Computed values

Formula  Symmetry  System  Theory  Remark  Longitudinal sound velocity vl (polycrystalline) [km/s]  Transverse elastic wave velocity in the polycrystal [km/s]  Debye temperature (elastic) [K]  observed
SnSi7  P-43m  on the lattice of GeSi7  DFT-LDA  -  7.559  4.205  515.2  -
orthorhombic ZrTa  Cmmm, orthorhombic  -  DFT (PBEsol)  -  4.027  1.732  216.7  -
cubic WS2 (tungsten disulfide)  Fd-3m, cubic  cell parameters taken from SnS2  PET-MAD-S 1.6 (machine-learned potential)  -  2.047  1.371  155.5  unstrained WS2 (2M (monoclinic, 1T' layers), C2/m): Debye temperature = 213.4 K (powder, calorimetric, heat capacity)
Zr5SiN8  F-43m  -  PET-OMat-S (machine-learned potential)  -  7.761  4.124  585.5  -
fcc ruthenium  -  -  GFN1-xTB (tight binding)  -  5.880  3.535  482.4  Ru (A3, P63/mmc): Debye temperature = 580 K; Ru (P63/mmc): transverse speed of sound = 3668 m/s (polycrystal, 293 K); Ru (hcp, P63/mmc): longitudinal speed of sound = 6530 m/s, or 6.53 km/s (293 K)
monoclinic ordered Sn0.25Si0.75C  Cm, monoclinic  -  GFN1-xTB (tight binding)  -  8.805  5.085  739.7  -
rock-salt LaN  Fm-3m  -  PET-OMat-S (machine-learned potential)  -  5.492  3.094  386.2  Debye temperature = 300 K (B1, calorimetric, computed per mole of metal atoms only, low-temperature specific heat)
Ag  Fm-3m  -  GFN1-xTB (tight binding)  -  3.867  1.524  192.9  longitudinal speed of sound = 3704 m/s (293 K), transverse speed of sound = 1610 m/s, or 1.61 km/s (298 K), Debye temperature = 215 K (fcc)
3C-SiC  F-43m  -  DFT-LDA  -  12.18  7.679  1160  longitudinal speed of sound = 11.2 km/s (cubic), Debye temperature = 1200 K (3C, quoted as acoustic-phonon Debye temperature, approximate); SiC (phase not stated): transverse speed of sound = 7700 m/s (ceramic, hot-pressed)
rock-salt zinc oxide  Fm-3m, cubic  -  MACE-MPA-0 (machine-learned potential)  -  6.402  3.178  490.0  ZnO (P63mc): transverse speed of sound = 2945 m/s (single crystal, thickness shear mode); ZnO (wurtzite, P63mc): Debye temperature = 416 K (extrapolated to 0 K); ZnO (zincite, P63mc): longitudinal speed of sound = 6.4 km/s
cubic BiFeTe3  Pm-3m, cubic  -  PET-OMat-S (machine-learned potential)  -  2.847  0.979  110.7  -
FeSi-type ruthenium monosilicide  P213, cubic  -  PET-OMat-S (machine-learned potential)  -  6.167  3.276  460.5  -
L12 ThRh3  -  -  SevenNet-0 (machine-learned potential)  -  4.169  1.767  228.0  -
orthorhombic BAl3P2As2  Pmm2, orthorhombic  -  DFT (PBE)  -  6.891  3.974  486.7  -
rock-salt CrN  Fm-3m  -  MACE-MPA-0 (machine-learned potential)  not the ground state  5.554  2.433  398.5  -
cubic LiCaHgAl  F-43m, cubic  -  SevenNet-l3i5 (machine-learned potential)  -  3.050  1.083  132.5  -